marcasite-type iron diselenide (space group Pnnm, No. 58), at 6 GPa by GGA-PBEsol -> lowest ω_opt(Γ) (< 0 if imaginary) 152.7 cm⁻¹, mean κ_lat (T = 300 K) 39.02 W m-1 K-1, κ_l,avg (300 K, no isotope scattering) 46.57 W m-1 K-1 [observed: FeSe2 (Pnnm) at ambient pressure: thermal conductivity 7.96 W/(m K) (polycrystal, 99.7% dense, 300 K, less the electrons' part, laser flash)]